Simulation summary

At the HSE06 level, Ba2 Bi1 O6 Os1 (R-3, #148) (under an applied pressure of 1.5 GPa) (remark: not the ground state; without LO-TO splitting) shows a highest phonon wavenumber at q = 0 (without LO–TO splitting) of 766 cm⁻¹.
According to GGA-PBEsol, Au2 Li1 S4 Sb1 (I-4, #82) (same cell size and shape as LiAg2SbS4) (remark: without LO-TO splitting) has a highest phonon wavenumber at q = 0 (without LO–TO splitting) of 348 cm⁻¹.
At the optB88-vdW+U level, rhombohedral ZnIn2S4 ((0001) plane strained biaxially by +1.5%) shows an E(ε) − E(0) of 3.501 meV per atom and an average of the two in-plane principal stresses (tension taken as positive) of 1.639 GPa.
According to PET-MAD-S 1.6 (machine-learned potential), SrHgIn2Ge (I4mm) (-0.8% biaxial strain in the (110) plane) has a lowest optical phonon frequency at Γ (imaginary shown as negative) of 30.76 cm⁻¹.
At the HSE12 level, B1 Ga1 N1 P1 (Pmc2_1, #26) shows a theoretical minimum direct band gap of 1.745 eV.
In the lab, HfIr3 (Pm-3m) shows a volume of 15.13 Å³/atom (diffraction). According to r²SCAN, Cu3Au-type HfIr3 has a volume of 15.3 Å³ per atom.
At the HSE06 level, Cd1 Ge1 Li2 Se2 Te2 (Fmm2, #42) shows a lowest optical phonon frequency at Γ (imaginary shown as negative) of 45.23 cm⁻¹.
According to GGA-PBEsol, NaAlTe2 (I-42d) has an effective mass of electrons of 0.20 m0.
According to r2SCAN+D3(BJ), Na3 O8 V1 (I-42m, #121) has a volume of 11.2 Å³ per atom.
According to GGA-PBEsol, Ca2 Sb1 (P4/nmm, #129) (remark: doubtful) has an intrinsic resistivity at 300 K of 151.1 μΩ cm.
At the HSE06 level, Ge1 Hf1 Nb1 Ti1 (P4mm, #99) shows a K0 of 140 GPa.
According to HSE06, Ag1 Cu2 (P4/nmm, #129) has a N(E) within ~0.2 eV of EF of 0.253 states/eV per atom.